Calculated properties

formula & symmetry & case & experiment & functional & remark & result \\
\hline
CsAsS2 & R-3m & - & - & MACE-MPA-0 (machine-learned potential) & - & C$_{44}$ 20.91 GPa; Poisson's ratio (Hill) 0.275; v$_L$ (polycrystal) 4.115 km/s; transverse sound velocity v$_t$ of the polycrystalline aggregate 2.294 km/s; θ$_D$^el 253.7 K \\
Ta2MoC2Si & I4mm & - & - & MACE-MPA-0 (machine-learned potential) & - & C$_{44}$ 48.96 GPa; Poisson's ratio (Hill) 0.343; v$_L$ (polycrystal) 5.748 km/s; transverse sound velocity v$_t$ of the polycrystalline aggregate 2.812 km/s; θ$_D$^el 396.4 K \\
rhombohedral CsCu$_2$BiCl$_6$ & R$\bar{3}$, rhombohedral & - & - & SevenNet-0 (machine-learned potential) & - & C$_{44}$ 3.29 GPa; Poisson's ratio (Hill) 0.391; v$_L$ (polycrystal) 2.283 km/s; transverse sound velocity v$_t$ of the polycrystalline aggregate 0.965 km/s; θ$_D$^el 100.2 K \\
cubic LaYInCd & F$\bar{4}$3m, cubic & - & - & rev-vdW-DF2 & - & C$_{44}$ 39.61 GPa; Poisson's ratio (Hill) 0.303; v$_L$ (polycrystal) 3.633 km/s; transverse sound velocity v$_t$ of the polycrystalline aggregate 1.933 km/s; θ$_D$^el 210.6 K \\
tetragonal Pt$_4$Ag$_6$LiAu & I4/mmm, tetragonal & - & - & r2SCAN & - & C$_{44}$ 53.59 GPa; Poisson's ratio (Hill) 0.365; v$_L$ (polycrystal) 3.714 km/s; transverse sound velocity v$_t$ of the polycrystalline aggregate 1.712 km/s; θ$_D$^el 227.0 K \\
tetragonal ordered AlAs$_{0.875}$Sb$_{0.125}$ & P$\bar{4}$m2, tetragonal & - & - & GFN1-xTB (tight binding) & - & C$_{44}$ 35.84 GPa; Poisson's ratio (Hill) 0.329; Vickers hardness H$_V$ from an empirical formula 3.951 GPa; v$_L$ (polycrystal) 5.041 km/s; transverse sound velocity v$_t$ of the polycrystalline aggregate 2.543 km/s; θ$_D$^el 302.4 K \\
tetragonal CoAl$_3$ & P4/mmm, tetragonal & - & - & EAM (force field) & - & C$_{44}$ 47.04 GPa; Poisson's ratio (Hill) 0.310 \\
cubic RuPdGa$_2$ & Fm$\bar{3}$m, cubic & - & - & HISS & - & C$_{44}$ 85.22 GPa; Poisson's ratio (Hill) 0.344; v$_L$ (polycrystal) 5.353 km/s; transverse sound velocity v$_t$ of the polycrystalline aggregate 2.610 km/s; θ$_D$^el 365.4 K \\
GaAl2PSb2 & P3m1 & - & - & PET-OMAD-S (machine-learned potential) & - & C$_{44}$ 26.13 GPa; Poisson's ratio (Hill) 0.280; Vickers hardness H$_V$ from an empirical formula 4.491 GPa; v$_L$ (polycrystal) 4.772 km/s; transverse sound velocity v$_t$ of the polycrystalline aggregate 2.636 km/s; θ$_D$^el 296.2 K \\
Cd3Hg3S2Se4 & P3m1 & - & - & PBEsol & - & C$_{44}$ 12.49 GPa; Poisson's ratio (Hill) 0.375; v$_L$ (polycrystal) 3.313 km/s; transverse sound velocity v$_t$ of the polycrystalline aggregate 1.481 km/s; θ$_D$^el 165.1 K \\
rhombohedral ordered In$_{0.8}$Ga$_{0.2}$As$_{0.8}$Sb$_{0.2}$ & R3m, rhombohedral & - & - & SevenNet-l3i5 (machine-learned potential) & - & C$_{44}$ 17.39 GPa; Poisson's ratio (Hill) 0.313; Vickers hardness H$_V$ from an empirical formula 2.942 GPa; v$_L$ (polycrystal) 3.680 km/s; transverse sound velocity v$_t$ of the polycrystalline aggregate 1.919 km/s; θ$_D$^el 206.1 K \\
tetragonal Zr$_3$RuCd$_2$ & P4/mmm, tetragonal & - & - & PET-OMat-S (machine-learned potential) & - & C$_{44}$ 26.93 GPa; Poisson's ratio (Hill) 0.386; v$_L$ (polycrystal) 4.090 km/s; transverse sound velocity v$_t$ of the polycrystalline aggregate 1.764 km/s; θ$_D$^el 216.8 K \\
cubic MgHfAgZn & F$\bar{4}$3m, cubic & - & - & PBEsol & - & C$_{44}$ 68.40 GPa; Drude plasma energy ħω_p averaged over directions 5.178 eV; ρ$_{0λ}$ averaged over transport directions 12.45 10⁻¹⁶ Ω m²; Poisson's ratio (Hill) 0.311; v$_L$ (polycrystal) 4.246 km/s; transverse sound velocity v$_t$ of the polycrystalline aggregate 2.224 km/s \\
WC-type WN & - & - & - & PET-OMAD-S (machine-learned potential) & - & C$_{44}$ 76.76 GPa; Poisson's ratio (Hill) 0.354; v$_L$ (polycrystal) 5.634 km/s; transverse sound velocity v$_t$ of the polycrystalline aggregate 2.680 km/s; θ$_D$^el 415.1 K \\
MgSc2Ti & P4/mmm & - & - & MACE-MPA-0 (machine-learned potential) & doubtful: it relaxed to a cell whose proportions differ from the given one's by over 8% & C$_{44}$ 51.78 GPa; Poisson's ratio (Hill) 0.254; v$_L$ (polycrystal) 5.762 km/s; transverse sound velocity v$_t$ of the polycrystalline aggregate 3.309 km/s; θ$_D$^el 390.3 K \\
tetragonal Y$_2$CoZnC & P4/mmm, tetragonal & - & - & PET-OMat-S (machine-learned potential) & - & C$_{44}$ 45.51 GPa; Poisson's ratio (Hill) 0.270; v$_L$ (polycrystal) 5.505 km/s; transverse sound velocity v$_t$ of the polycrystalline aggregate 3.093 km/s; θ$_D$^el 390.6 K \\
trigonal MgMn$_3$Se$_3$Te & P3m1, trigonal & - & - & MACE-MPA-0 (machine-learned potential) & not the ground state & C$_{44}$ 12.39 GPa; Poisson's ratio (Hill) 0.352; v$_L$ (polycrystal) 3.873 km/s; transverse sound velocity v$_t$ of the polycrystalline aggregate 1.852 km/s; θ$_D$^el 203.8 K \\
tetragonal BaLaTi$_2$O$_6$ & P4/mmm, tetragonal & - & - & MACE-MPA-0 (machine-learned potential) & - & C$_{44}$ 87.73 GPa; Poisson's ratio (Hill) 0.284; v$_L$ (polycrystal) 6.976 km/s; transverse sound velocity v$_t$ of the polycrystalline aggregate 3.831 km/s; θ$_D$^el 544.0 K \\
tetragonal ordered ZnS$_{0.75}$Te$_{0.25}$ & I$\bar{4}$2m, tetragonal & - & - & MACE-MPA-0+D3(BJ) (machine-learned potential) & - & C$_{44}$ 40.70 GPa; maximum zone-centre vibrational frequency of the computational cell 298.4 cm^-1; Poisson's ratio (Hill) 0.326; v$_L$ (polycrystal) 4.719 km/s; transverse sound velocity v$_t$ of the polycrystalline aggregate 2.400 km/s; θ$_D$^el 287.9 K \\
BaZnOTe & P3m1 & - & - & PET-MAD-S 1.6 (machine-learned potential) & - & C$_{44}$ 20.30 GPa; Poisson's ratio (Hill) 0.317; v$_L$ (polycrystal) 3.612 km/s; transverse sound velocity v$_t$ of the polycrystalline aggregate 1.871 km/s; θ$_D$^el 212.3 K \\
cubic LaYCuZn & F$\bar{4}$3m, cubic & - & - & SOGGA & - & C$_{44}$ 34.73 GPa; Poisson's ratio (Hill) 0.304; v$_L$ (polycrystal) 3.881 km/s; transverse sound velocity v$_t$ of the polycrystalline aggregate 2.058 km/s; θ$_D$^el 242.5 K \\
cubic RuCuAl$_2$ & Fm$\bar{3}$m, cubic & - & - & PBEsol & - & C$_{44}$ 112.2 GPa; Poisson's ratio (Hill) 0.356 \\
hexagonal ordered Mg$_{0.5}$Zn$_{1.5}$Cu & P6/mmm, hexagonal & - & - & PET-OMAD-S (machine-learned potential) & - & C$_{44}$ 48.13 GPa; Poisson's ratio (Hill) 0.274; v$_L$ (polycrystal) 4.925 km/s; transverse sound velocity v$_t$ of the polycrystalline aggregate 2.749 km/s; θ$_D$^el 373.2 K \\
tetragonal MnNi$_5$P & P4/mmm, tetragonal & - & - & PET-OMat-S (machine-learned potential) & - & C$_{44}$ 95.82 GPa; Poisson's ratio (Hill) 0.303; v$_L$ (polycrystal) 6.064 km/s; transverse sound velocity v$_t$ of the polycrystalline aggregate 3.221 km/s; θ$_D$^el 474.3 K \\
trigonal Mo$_3$TiC$_2$Ge$_2$ & P3m1, trigonal & - & - & PBEsol & - & C$_{44}$ 137.6 GPa; Poisson's ratio (Hill) 0.296; v$_L$ (polycrystal) 6.532 km/s; transverse sound velocity v$_t$ of the polycrystalline aggregate 3.517 km/s; θ$_D$^el 497.1 K \\
trigonal CaMg$_2$Sb$_2$ & P$\bar{3}$m1, trigonal & under 2 GPa pressure & CaMg2Sb2 (P-3m1) at ambient pressure: longitudinal speed of sound = 4.33 km/s (polycrystal), transverse speed of sound = 2.716 km/s (polycrystal) & PET-OMAD-S (machine-learned potential) & - & C$_{44}$ 33.18 GPa; Poisson's ratio (Hill) 0.250; v$_L$ (polycrystal) 4.585 km/s; transverse sound velocity v$_t$ of the polycrystalline aggregate 2.647 km/s; θ$_D$^el 293.6 K \\
tetragonal HfNi$_2$Cu & I$\bar{4}$m2, tetragonal & - & - & SevenNet-l3i5 (machine-learned potential) & - & C$_{44}$ 61.64 GPa; Poisson's ratio (Hill) 0.379; v$_L$ (polycrystal) 4.663 km/s; transverse sound velocity v$_t$ of the polycrystalline aggregate 2.059 km/s; θ$_D$^el 291.0 K \\
hexagonal ScNi$_2$Al & P6$_3$/mmc, hexagonal & - & - & MACE-MPA-0 (machine-learned potential) & - & C$_{44}$ 52.12 GPa; Poisson's ratio (Hill) 0.299; v$_L$ (polycrystal) 5.934 km/s; transverse sound velocity v$_t$ of the polycrystalline aggregate 3.180 km/s; θ$_D$^el 431.7 K \\
tetragonal Ag$_2$CdGeTe$_4$ & I$\bar{4}$, tetragonal & - & - & PBEsol & - & C$_{44}$ 20.27 GPa; Poisson's ratio (Hill) 0.358; v$_L$ (polycrystal) 3.299 km/s; transverse sound velocity v$_t$ of the polycrystalline aggregate 1.551 km/s; θ$_D$^el 165.0 K \\
tetragonal Sr$_4$ZnIn & P4/mmm, tetragonal & - & - & PET-MAD-S 1.6 (machine-learned potential) & - & C$_{44}$ 13.38 GPa; Poisson's ratio (Hill) 0.196; v$_L$ (polycrystal) 3.086 km/s; transverse sound velocity v$_t$ of the polycrystalline aggregate 1.899 km/s; θ$_D$^el 183.4 K \\
trigonal W$_3$RuN$_4$ & P3m1, trigonal & - & - & PET-OMat-S (machine-learned potential) & - & C$_{44}$ 46.45 GPa; Poisson's ratio (Hill) 0.380; v$_L$ (polycrystal) 5.337 km/s; transverse sound velocity v$_t$ of the polycrystalline aggregate 2.345 km/s; θ$_D$^el 346.5 K \\
trigonal In$_2$GaAl$_3$P$_6$ & P31m, trigonal & - & - & SevenNet-l3i5 (machine-learned potential) & - & C$_{44}$ 30.75 GPa; Poisson's ratio (Hill) 0.272; Vickers hardness H$_V$ from an empirical formula 5.607 GPa; v$_L$ (polycrystal) 5.847 km/s; transverse sound velocity v$_t$ of the polycrystalline aggregate 3.271 km/s; θ$_D$^el 383.6 K \\